Calculated properties

According to hybrid DFT (HSE06), zinc orthoarsenate (Zn₃(AsO₄)₂) (P2₁/c) has a computed least direct gap of 4.56 eV, a density of 4.48 g/cm³ and an energy above competing phases of 12 meV/atom. In the lab, Zn3(AsO4)2 (phase not stated) shows a density of 4.913 g/cm³ (288 K). At the hybrid DFT (HSE06) level, InGaSnO5 (Pnma) shows a computed least direct gap of 3.17 eV, a density of 6.15 g/cm³ and an energy above competing phases of 102 meV/atom. According to hybrid DFT (HSE06), tricalcium aluminate (Ca₃Al₂O₆) (R3̄) has a computed least direct gap of 5.23 eV, a density of 2.99 g/cm³ and an energy above competing phases of 42 meV/atom. Experiment gives Ca3Al2O6 (Pa-3) a density of 3.038 g/cm³. At the hybrid DFT (HSE06) level, Ga5As3Te3 (Pc) shows a computed least direct gap of 0.69 eV and a computed band gap with spin-orbit coupling of 0.58 eV. According to hybrid DFT (HSE06), BeHg₄Te₅ (I4̄) has a computed least direct gap of 0.70 eV. According to hybrid DFT (HSE06), zirconium tungstate (ZrW₂O₈) (P2₁3) has a computed least direct gap of 5.33 eV, a computed band gap with spin-orbit coupling of 5.23 eV, a density of 5.01 g/cm³ and an energy above competing phases of 10 meV/atom. Experimentally, it has an optical gap of 4.0 eV (at an unstated temperature), a band gap of 4.0 eV and a density of 5.0345 g/cm³ (cubic, ordered, 0.3 K). According to hybrid DFT (HSE06), CuInGeTe4 (I-4) has a computed least direct gap of 1.32 eV and a computed band gap with spin-orbit coupling of 0.78 eV. At the hybrid DFT (HSE06) level, RuRb₂ONBr₅ (Pnma) shows a computed least direct gap of 3.10 eV.